Calculated properties

Experimentally, PbS (Fm-3m) has a volume of 25.91 Å³/atom (150 K, diffraction).
Q: What does HSE06 give for PbS (Amm2, orthorhombic)?
A: The volume per atom is 32.5 Å³ per atom.

Task: estimate the LDA result for Zn3Sn2Se2Te3 (C2/m, monoclinic).
Answer: volume per atom 23.7 Å³ per atom